Calculated properties

Formula, Symmetry, System, Functional, Result, measured
wurtzite ZnO, -, -, r2SCAN, volume 12 Å3/atom, "volume 11.90 Å³/atom (298 K, diffraction)"
(001) FeOsAl₄ surface, "I4₁/amd, #141", no spin, r2SCAN, specific surface energy 1.9 J m⁻², -